DFT results

1. MoO2 [Pa-3], +1.2% [001]/[110] shear strain: PBEsol density of electronic states g(E) within roughly 0.4 eV on either side of the Fermi level 0.487 states/eV per atom, DOS spin polarization near EF 23.89 %, maximum local spin moment 1.676 μ_B, strain energy per atom 0.570 meV atom⁻¹, σ_shear 1.486 GPa
2. Pd7LiCu4 [Pmm2]: HSE06 density of electronic states g(E) within roughly 0.4 eV on either side of the Fermi level 0.399 states/eV per atom
3. TaSi6C3Ge4 [R3m]: PBEsol density of electronic states g(E) within roughly 0.4 eV on either side of the Fermi level 0.259 states/eV per atom
4. NbTe2 [P-6m2]: rev-vdW-DF2 density of electronic states g(E) within roughly 0.4 eV on either side of the Fermi level 0.776 states/eV per atom
5. Mo2S2SeTe [P21/m]: BEEF-vdW density of electronic states g(E) within roughly 0.4 eV on either side of the Fermi level 0.310 states/eV per atom
6. Bi [Pnma]: PBEsol density of electronic states g(E) within roughly 0.4 eV on either side of the Fermi level 0.486 states/eV per atom
7. Ti4CoIr8Al3 [P4/mmm], P = 8 GPa: HSE06 density of electronic states g(E) within roughly 0.4 eV on either side of the Fermi level 0.363 states/eV per atom, DOS spin polarization near EF -10.23 %, maximum local spin moment 2.234 μ_B
8. NbWAl10 [P312]: HSE06 density of electronic states g(E) within roughly 0.4 eV on either side of the Fermi level 0.242 states/eV per atom, Voigt–Reuss–Hill shear modulus 97.72 GPa, E_VRH 233.0 GPa, elastic stiffness constant C11 244.9 GPa, elastic stiffness constant C12 63.79 GPa, elastic stiffness constant C13 61.44 GPa
9. Cu2PtNiAl4 [Pmmm]: r2SCAN+rVV10 density of electronic states g(E) within roughly 0.4 eV on either side of the Fermi level 0.234 states/eV per atom, energy relative to the ordered P4/mmm structure 10.96 meV atom⁻¹
10. Pd3TaTeSe7 [Pm], +2.4% uniaxial strain along [001], other dimensions held: rVV10 density of electronic states g(E) within roughly 0.4 eV on either side of the Fermi level 0.430 states/eV per atom, strain energy per atom 2.937 meV atom⁻¹, uniaxial tensile stress (negative in compression) 1.769 GPa
11. C10H8Cl2AgI2N2 [P-1]: LDA density of electronic states g(E) within roughly 0.4 eV on either side of the Fermi level 0.110 states/eV per atom
12. Pt3PdTe8 [R-3m]: r2SCAN+rVV10 density of electronic states g(E) within roughly 0.4 eV on either side of the Fermi level 0.324 states/eV per atom
13. Cu3Mo13 [Amm2], lattice fixed to that of Ti3Mo13: r2SCAN density of electronic states g(E) within roughly 0.4 eV on either side of the Fermi level 0.801 states/eV per atom
14. Hf2V6SiGe3 [C2]: PBEsol density of electronic states g(E) within roughly 0.4 eV on either side of the Fermi level 0.901 states/eV per atom
15. HfNbS4 [P-3m1]: r2SCAN+rVV10 density of electronic states g(E) within roughly 0.4 eV on either side of the Fermi level 0.342 states/eV per atom
16. Ti6C3S2 [C2/m], under biaxial strain of +2% in the (100) plane, other dimensions fixed: HSE06 density of electronic states g(E) within roughly 0.4 eV on either side of the Fermi level 0.372 states/eV per atom, strain energy per atom 11.75 meV atom⁻¹, ⟨σ∥⟩ (tension positive) 6.945 GPa
17. MnCu4Sn [R3m]: BEEF-vdW density of electronic states g(E) within roughly 0.4 eV on either side of the Fermi level 0.273 states/eV per atom, maximum local spin moment 3.891 μ_B [expt.: MnCu4Sn (F-43m): ordered moment = 4.7 μB (for Mn, at 22 K, by neutron diffraction)]
18. CrWN2 [R3m], spiral order, spins rotating in 120° steps: LDA density of electronic states g(E) within roughly 0.4 eV on either side of the Fermi level 0.533 states/eV per atom, maximum local spin moment 1.625 μ_B
19. Pu4LuCo3 [I4/mcm]: AM05 (remark: doubtful) density of electronic states g(E) within roughly 0.4 eV on either side of the Fermi level 2.762 states/eV per atom, DOS spin polarization near EF 69.33 %, maximum local spin moment 4.983 μ_B
20. Sr2NiTaO6 [Fm-3m], ferromagnetic (111) sheets with alternating magnetization: PBEsol density of electronic states g(E) within roughly 0.4 eV on either side of the Fermi level 0.270 states/eV per atom, maximum local spin moment 0.454 μ_B, E − E(FM start) 119.3 meV per Ni atom
21. NbV3Rh12 [Im-3m]: optB86b-vdW density of electronic states g(E) within roughly 0.4 eV on either side of the Fermi level 0.742 states/eV per atom
22. SnPt2SeS2 [C2/m]: r2SCAN density of electronic states g(E) within roughly 0.4 eV on either side of the Fermi level 0.182 states/eV per atom
23. ZrRuCoGa [P-42m]: r2SCAN (remark: doubtful) density of electronic states g(E) within roughly 0.4 eV on either side of the Fermi level 0.332 states/eV per atom, DOS spin polarization near EF 3.42 %, maximum local spin moment 0.973 μ_B
24. La3FeAl2O9 [Cmmm], uniaxial strain ∥ [010]: +0.8%: AM05 density of electronic states g(E) within roughly 0.4 eV on either side of the Fermi level 0.183 states/eV per atom, DOS spin polarization near EF -41.75 %, maximum local spin moment 3.398 μ_B
25. Ni2HgGa [P42/mmc], lattice fixed to that of Ir2HgGa: r2SCAN density of electronic states g(E) within roughly 0.4 eV on either side of the Fermi level 0.653 states/eV per atom
26. La2Co4SiGeN2 [Amm2], ferromagnetically ordered: BEEF-vdW density of electronic states g(E) within roughly 0.4 eV on either side of the Fermi level 0.776 states/eV per atom, DOS spin polarization near EF 7.82 %, maximum local spin moment 0.434 μ_B
27. Ni2O3 [Ia-3]: PBEsol+SOC density of electronic states g(E) within roughly 0.4 eV on either side of the Fermi level 0.724 states/eV per atom, maximum local spin moment 0.006 μ_B
28. Ag2Sn3Pb [Pn-3m]: r2SCAN (remark: doubtful) density of electronic states g(E) within roughly 0.4 eV on either side of the Fermi level 0.566 states/eV per atom
29. Ba3OsSb2O6 [P-3m1]: rMS-RPBEl density of electronic states g(E) within roughly 0.4 eV on either side of the Fermi level 0.378 states/eV per atom
30. LuPdAl [Pnma], uniaxially strained by +3% along [001], zero transverse strain: HSE06 density of electronic states g(E) within roughly 0.4 eV on either side of the Fermi level 0.355 states/eV per atom, strain energy per atom 7.167 meV atom⁻¹, uniaxial tensile stress (negative in compression) 3.847 GPa
31. ZrMo3Se6Te2 [P3m1]: MS-PBEl density of electronic states g(E) within roughly 0.4 eV on either side of the Fermi level 0.509 states/eV per atom
32. Lu6TaO12 [R-3], under biaxial strain of -3% in the (0001) plane, other dimensions fixed: PBEsol density of electronic states g(E) within roughly 0.4 eV on either side of the Fermi level 0.416 states/eV per atom, strain energy per atom 33.20 meV atom⁻¹, ⟨σ∥⟩ (tension positive) -14.57 GPa